revPBE predicts that inverse perovskite PbBa₃O (remark: doubtful) has an aggregate compressional wave velocity V_P of 3.226 km s⁻¹, a transverse elastic wave velocity in the polycrystal of 1.964 km s⁻¹ and a Θ_D (elastic) of 197.7 K.

In the lab, TiFe2 (P63/mmc) shows an ordered moment of 1.4 μB (for Fe, the largest, on the 6h site, at 4 K). PBEsol gives C14 Laves phase TiFe2 in P63/mmc (-4.5% biaxial strain in the (0001) plane) an electronic density of states near the Fermi level (within about 0.4 eV) of 1.196 states/eV per atom, a spin polarization P close to the Fermi level of 1.93 %, a max. atomic spin moment m_s of 0.789 Bohr magnetons, a strain energy E_s of 70.78 meV per atom and an average in-plane stress (tensile positive) of -22.63 GPa.

PET-OMAD-S (machine-learned potential) predicts that Nb₆CN₅ in C2/m has a mean atomic volume of 10.7 Å³ per atom.

PBE gives Fe₂Zr₂AsI in R3m (shear strain of +3.6% between the [11̄00] and [0001] directions) a strain energy E_s of 5.769 meV per atom and a tangential stress of 2.881 GPa.

When SiO2 (P3121) is measured, the volume is 12.56 Å³/atom (diffraction). BKS (force field) predicts that SiO₂ in Pna2₁ (remark: doubtful: it relaxed to a cell whose proportions differ from the given one's by over 8%) has a mean atomic volume of 14.9 Å³ per atom.

vdW-DF-cx predicts that MgZnO2 in P4/mmm (-0.8% uniaxial strain along [110]) has a strain energy E_s of 0.438 meV per atom and a uniaxial tensile stress (negative in compression) of -1.670 GPa.

r2SCAN gives WTiO₅ in Pmc2₁ (+2% biaxial strain parallel to (001)) a calculated min. direct gap of 2.515 eV.

PBEsol gives PdK₂Cl₄ in P4/mmm (+3.6% biaxial strain parallel to (100)) a strain energy E_s of 6.073 meV per atom and an average in-plane stress (tensile positive) of 0.979 GPa.

PW91 predicts that ordered CdS₀.₅Se₀.₅ in P3m1 has a calculated band-gap energy of 0.76 eV.

PBE+D3(BJ) gives MoVSSeTe₂ in P3m1 (at a pressure of 1 GPa) a mean atomic volume of 20.5 Å³ per atom.

PBEsol predicts that orthorhombic perovskite PbBaO₃ (Imma input geometry) has a formation energy per atom of -1.80 eV per atom.

r2SCAN gives WNiPb₂O₆ in Fm3̄m (under uniaxial strain of -1% in the [001] direction) a density of 9.997 g/cm^3, an average nearest-neighbor distance ⟨d_NN⟩ of 2.109 Å, a shortest Pb–neighbor distance in the first coordination shell of 2.801 Å, a longest Pb–neighbour distance in the first coordination sphere of 2.820 Å and an average lateral strain of 0.343 %.

rigid-ion Morse (force field) predicts that ordered Mg₀.₆Zn₀.₄O in R3̄m (at a pressure of 2 GPa) has a mean atomic volume of 9.2 Å³ per atom.

PBE gives ordered PdPtGe₀.₅Si₁.₅ in Pm a mean atomic volume of 15.7 Å³ per atom.

WC predicts that MoVO₅ in I4mm (using the HfMoO₅ cell parameters) has an electronic density of states near the Fermi level (within about 0.2 eV) of 0.377 states/eV per atom.

PW91 gives ordered Mg₀.₂₅Hg₀.₃₇₅Zn₀.₃₇₅S in P3m1 a reciprocal of the direction-averaged inverse hole effective mass of 0.311 m_e.